DFT results

Ti2Al5 (R-3m) was studied in DFT (r2SCAN), where its lattice constant a equals 2.884 Å, its lattice constant c equals 47.95 Å, its density equals 3.326 g/cm³ and its mean distance to the nearest neighbour equals 2.816 Å.
Ni3PdPt4Bi8 (P-3m1) was studied in DFT (r2SCAN), where its lattice constant a equals 8.589 Å, its lattice constant c equals 5.419 Å, its density equals 13.12 g/cm³ and its mean distance to the nearest neighbour equals 2.748 Å.
Ta2VO6 (P42/mnm) (+3% biaxial strain in the (001) plane) was studied in DFT (r2SCAN) (remark: not the ground state), where its lattice constant a equals 4.923 Å, its lattice constant c equals 8.950 Å, its density equals 7.792 g/cm³, its mean distance to the nearest neighbour equals 2.004 Å, its shortest distance from Ta to its first shell of neighbours equals 1.981 Å and its longest distance from Ta to its first shell of neighbours equals 2.044 Å. In experiments on unstrained Ta2VO6 (trirutile, P42/mnm), a = 4.758, c = 9.159 Å.
Within DFT (r2SCAN), ordered SnSe0.75Te0.25 (Cmmm) is found to have a lattice constant a of 8.636 Å, a lattice constant b of 12.21 Å, a lattice constant c of 4.318 Å, a density of 6.121 g/cm³, a mean distance to the nearest neighbour of 3.021 Å and a shortest distance from Se to its first shell of neighbours of 2.987 Å.
PbHfS3 (R3c) ((0001) in-plane biaxial strain of -0.8%) was studied in hybrid DFT (HSE06), where its lattice constant a equals 6.863 Å, its lattice constant c equals 17.36 Å, its density equals 6.779 g/cm³, its mean distance to the nearest neighbour equals 2.574 Å, its shortest distance from Pb to its first shell of neighbours equals 2.946 Å and its longest distance from Pb to its first shell of neighbours equals 2.947 Å. Measurements on unstrained PbHfS3 (orthorhombic, Pnma) find a density of 6.84 g/cm³ (X-ray density).
Within DFT (r2SCAN), In3Ga5Sb5As3 (Pmm2) ((100) in-plane biaxial strain of +0.5%) is found to have a lattice constant a of 4.310 Å, a lattice constant b of 4.357 Å, a lattice constant c of 24.68 Å, a density of 5.471 g/cm³, a mean distance to the nearest neighbour of 2.628 Å and a shortest distance from Ga to its first shell of neighbours of 2.538 Å.
Within hybrid DFT (HSE06), Bi2Si2O7 (C2/m) ((001) in-plane biaxial strain of +1%) is found to have a lattice constant a of 7.139 Å, a lattice constant b of 9.441 Å, a lattice constant c of 4.661 Å, a density of 6.301 g/cm³, a mean distance to the nearest neighbour of 1.750 Å and a shortest distance from Si to its first shell of neighbours of 1.625 Å.
Within DFT (r2SCAN), La2NiVO6 (R-3) is found to have a lattice constant a of 5.545 Å, a lattice constant c of 13.30 Å, a density of 6.798 g/cm³, a mean distance to the nearest neighbour of 2.032 Å, a shortest distance from O to its first shell of neighbours of 1.924 Å and a longest distance from O to its first shell of neighbours of 2.040 Å.
Within HSE06+D3, C7BrF4N (Pna21) (at 4 GPa) is found to have a lattice constant a of 13.18 Å, a lattice constant b of 7.978 Å, a lattice constant c of 5.893 Å, a density of 2.723 g/cm³, a mean distance to the nearest neighbour of 1.349 Å and a shortest distance from Br to its first shell of neighbours of 1.842 Å. As measured, C7BrF4N (Pna21) has a = 14.674, b = 8.28, c = 6.137 Å (180 K, X-ray diffraction, on the paper's own axes).
SrCaNi8Sn4 (I422) was studied in DFT (r2SCAN), where its lattice constant a equals 7.751 Å, its lattice constant c equals 7.751 Å, its density equals 7.646 g/cm³, its mean distance to the nearest neighbour equals 2.594 Å, its shortest distance from Ca to its first shell of neighbours equals 3.059 Å and its longest distance from Ca to its first shell of neighbours equals 3.059 Å.
Bi2AlS4I (C2/m) was studied in DFT (r2SCAN), where its lattice constant a equals 12.16 Å, its lattice constant b equals 3.832 Å, its lattice constant c equals 10.22 Å, its density equals 5.494 g/cm³, its mean distance to the nearest neighbour equals 2.609 Å and its β of the conventional cell equals 117.2 °.
Within r²SCAN+D3(BJ), C16H6S6 (C2/c) (under an applied pressure of 6 GPa) is found to have a lattice constant a of 32.59 Å, a lattice constant b of 3.477 Å, a lattice constant c of 10.34 Å, a density of 2.259 g/cm³, a mean distance to the nearest neighbour of 1.325 Å and a shortest distance from S to its first shell of neighbours of 1.710 Å. In the lab, C16H6S6 (C2/c) shows a = 33.689, b = 3.883, c = 11.105 Å (160 K, X-ray diffraction, on the paper's own axes).
Within DFT (r2SCAN), Hf4Zr2FeAs2 (Amm2) (-2% uniaxial strain along [010]) is found to have a lattice constant a of 3.528 Å, a lattice constant b of 12.69 Å, a lattice constant c of 7.533 Å, a density of 10.86 g/cm³, a mean distance to the nearest neighbour of 2.710 Å and a shortest distance from Zr to its first shell of neighbours of 2.556 Å.
Within r²SCAN+rVV10, CTe2 (Pa-3) is found to have a lattice constant a of 7.508 Å, a density of 4.194 g/cm³, a mean distance to the nearest neighbour of 1.905 Å and a shortest distance from Te to another atom of 1.905 Å.
Ba2PtCuSb2 (P-6m2) ((0001) in-plane biaxial strain of -1.5%) was studied in DFT (r2SCAN), where its lattice constant a equals 4.501 Å, its lattice constant c equals 9.935 Å, its density equals 7.400 g/cm³, its mean distance to the nearest neighbour equals 2.924 Å, its shortest distance from Cu to its first shell of neighbours equals 2.599 Å and its longest distance from Cu to its first shell of neighbours equals 2.599 Å.
RhCu4Al5 (C2/m) was studied in DFT (r2SCAN), where its lattice constant a equals 12.08 Å, its lattice constant b equals 4.031 Å, its lattice constant c equals 6.793 Å, its density equals 5.875 g/cm³, its mean distance to the nearest neighbour equals 2.459 Å and its β of the conventional cell equals 122.8 °.